Computed values

Compound & Symmetry & System & Functional & Remark & Result & measured \\
\hline
GeBi$_{2}$S$_{2}$Te$_{2}$ & - & sheet, uniaxially strained in-plane by +3.2%, normal to a shortest lattice vector & PBEsol & - & mean nearest-neighbour distance 2.816 angstrom; z$_{max}$ − z$_{min}$ of the atomic positions 10.58 angstrom; shortest S–neighbor distance in the first coordination shell 2.512 angstrom; longest S–X distance (X = first-shell neighbor) 2.765 angstrom; lateral strain ε$_{lat}$ (in-plane) -1.126 % & - \\
MgCd$_{2}$SeTe$_{2}$ & P3m1, no. 156 & ε_[1-100] = -2.4%, uniaxial & HSE06@PBE & - & theoretical E$_{g}$ (direct) 1.517 eV & - \\
NiFe & Pm-3m, no. 221 & - & RPBE & - & average DOS within approximately ±0.2 eV of the Fermi level 1.604 states/eV per atom; mean Fermi velocity ⟨v$_{F}$⟩ 2.478 10⁵ m/s; DOS spin polarization near E$_{F}$ -80.31 %; max. atomic spin moment m$_{s}$ 2.855 μB & Fe0.5Ni0.5 (alloy, Fm-3m): ordered moment = 2.54 μB (single crystal, for Fe, 300 K, disordered, neutron scattering) \\
NaLiSe$_{2}$ & P3m1, no. 156 & in the NaLiS$_{2}$ lattice & PBE+D3(BJ)-ATM & - & theoretical E$_{g}$ (direct) 0.376 eV & - \\
GaTiTaO$_{6}$ & P4$_{2}$nm, no. 102 & - & r2SCAN0 & - & theoretical E$_{g}$ 4.52 eV & - \\
Y$_{2}$CrMnO$_{6}$ & P-6m2, no. 187 & (10-10)-plane biaxial strain: -2.4% & PBE & - & length of lattice vector c 11.38 angstrom; density 5.093 g/cc; mean nearest-neighbour distance 1.985 angstrom; shortest Y–neighbor distance in the first coordination shell 2.249 angstrom; longest Y–X distance (X = first-shell neighbor) 2.289 angstrom; lattice strain perpendicular to the (10-10) planes 2.633 % & - \\
CrFeIr$_{4}$Ge$_{2}$ & R-3m, no. 166 & - & PBEsol & - & volume 13.9 Å³/atom & - \\
zinc-blende AlAs & F-43m & -0.8% biaxial strain in the (110) plane & PBE & doubtful: the result may have an error that comes from the set-up or the analysis & effective mass of electrons 0.33 m_e & unstrained AlAs (F-43m): electron mass = 0.71 m_e (low temperature) \\
ZrSnO$_{4}$ & Cmmm, no. 65 & - & WC & - & hole eff. mass (directional harmonic avg.) 1.708 m_e & - \\
GeHfO$_{4}$ & Cmmm, no. 65 & - & PBE & - & wavenumber of the lowest-lying optical phonon at the Brillouin zone centre (negative if imaginary) 138.0 1/cm; direction-averaged optical dielectric constant 4.709; isotropically averaged refractive index n(λ → ∞) 2.170 & - \\
BaSc$_{2}$HfO$_{6}$ & I-42m, no. 121 & - & PBEsol & - & effective mass of electrons 0.72 m_e & - \\
MgCd$_{2}$ZnO$_{4}$ & Pm, no. 6 & strained +3.6% in shear between [100] and [010] & RPBE & - & strain energy 1.601 meV atom⁻¹; shear component of the stress tensor 0.936 GPa & - \\
normal spinel magnesium orthostannate & - & - & MACE-MPA-0 (machine-learned potential) & - & v$_{L}$ (polycrystal) 7.103 km s⁻¹; speed of sound (shear waves, polycrystal) 3.789 km s⁻¹; Debye temperature Θ$_{D}$ from the average sound velocity 556.3 K & longitudinal speed of sound = 6.83 km/s (spinel, polycrystal), transverse speed of sound = 3.91 km/s (spinel, polycrystal) \\
ZrMoC2 & P4/mmm & on the lattice of TaMoC2 & PBEsol & - & average DOS within approximately ±0.2 eV of the Fermi level 0.385 states/eV per atom; mean Fermi velocity ⟨v$_{F}$⟩ 6.718 10⁵ m/s; polycrystalline shear modulus in the Voigt-Reuss-Hill approximation 222.4 GPa; polycrystalline Young's modulus (Hill) 557.3 GPa; elastic modulus C$_{11}$ 651.1 GPa; elastic modulus C$_{12}$ 344.9 GPa & - \\
MgZnO$_{2}$ & Cm, no. 8 & (001)-plane biaxial strain: +0.75% & PET-OMAD-S+D3(BJ) (machine-learned potential) & - & volume 11.7 Å³/atom & - \\
MnTi$_{3}$O$_{7}$ & P2$_{1}$/m, no. 11 & - & PBE+U & - & a-axis lattice constant 6.588 angstrom; unit-cell parameter b 3.678 angstrom; length of lattice vector c 10.92 angstrom; cell angle beta (conventional cell) 94.50 degrees & - \\
Pb2SeTe & R-3m & -1% biaxial strain in the (0001) plane & r2SCAN & without LO-TO splitting & top zone-centre optical mode 126 1/cm & - \\
Pb$_{2}$ZrGeN$_{4}$ & Cm, no. 8 & (100)-plane biaxial strain: -1% & HSE06@PBE & - & theoretical E$_{g}$ 2.43 eV & - \\
KO$_{3}$Br & R3m, no. 160 & - & PBE & - & theoretical E$_{g}$ (direct) 3.885 eV & - \\
NaTl-type LiCd & Fd-3m & - & PBEsol & without LO-TO splitting & top zone-centre optical mode 334 1/cm & - \\
PdSeS & P2$_{1}$/c, no. 14 & - & r2SCAN & doubtful: the gap is so narrow that the bands may be crossed or inverted & theoretical E$_{g}$ (direct) 0.588 eV & PdSeS (alloy, Pbca): band gap = 0.65 eV \\
antifluorite magnesium plumbide & - & ε_[110] = -1%, uniaxial & PBE & without LO-TO splitting & top zone-centre optical mode 230 1/cm & - \\
Ni$_{2}$PAs & Amm2, no. 38 & ε_[010] = +3%, uniaxial & PBEsol & - & average DOS within approximately ±0.4 eV of the Fermi level 0.552 states/eV per atom; strain energy 5.354 meV atom⁻¹; uniaxial stress (+ tensile, − compressive) 4.496 GPa & - \\
CdZnS$_{2}$ & P-4m2, no. 115 & - & PBEsol+U & - & effective mass of electrons 0.15 m_e & - \\
Cs$_{6}$NiO$_{4}$ & P6$_{3}$mc, no. 186 & - & r2SCAN & - & magnetization M 0.18 Bohr magnetons per atom & - \\
ScNbS$_{4}$ & I-4m2, no. 119 & at a pressure of 3 GPa & RPBE & doubtful & average DOS within approximately ±0.2 eV of the Fermi level 0.173 states/eV per atom & - \\
PZT 50/50 & P4mm, no. 99 & (100)-plane biaxial strain: -1.2% & PBE & - & length of lattice vector c 8.804 angstrom; density 7.671 g/cc; mean nearest-neighbour distance 2.067 angstrom; shortest Pb–neighbor distance in the first coordination shell 2.497 angstrom; longest Pb–X distance (X = first-shell neighbor) 2.551 angstrom; lattice strain perpendicular to the (100) planes 0.925 % & - \\
rock-salt titanium nitride & Fm-3m, no. 225 & - & PBE & - & density 5.357 g/cc; mean nearest-neighbour distance 2.125 angstrom; a-axis lattice constant 4.249 angstrom; average of the 6 shortest interatomic distances from the N site 2.125 angstrom & density = 5.4 g/cm³ (cubic (fcc)), a = 4.239 Å (fcc metal lattice, 298 K) \\
Sc$_{2}$PBr$_{2}$Cl & Pmmm, no. 47 & (010)-plane biaxial strain: +2% & PBE & - & a-axis lattice constant 5.284 angstrom; unit-cell parameter b 5.336 angstrom; length of lattice vector c 5.483 angstrom; density 3.396 g/cc; mean nearest-neighbour distance 2.651 angstrom; shortest Cl–neighbor distance in the first coordination shell 2.642 angstrom & - \\
Si3Ge2Sn & P3m1 & +1.2% biaxial strain in the (0001) plane & GFN1-xTB (tight binding) & - & volume 24.6 Å³/atom & - \\
double perovskite Sr$_{2}$NiTeO$_{6}$ & C2/m, no. 12 & - & PBEsol & - & magnetization M 0.20 Bohr magnetons per atom & - \\
SiC$_{7}$ & P-43m, no. 215 & (001)-plane biaxial strain: +2.4% & GFN1-xTB (tight binding) & without LO-TO splitting & top zone-centre optical mode 1186 1/cm & - \\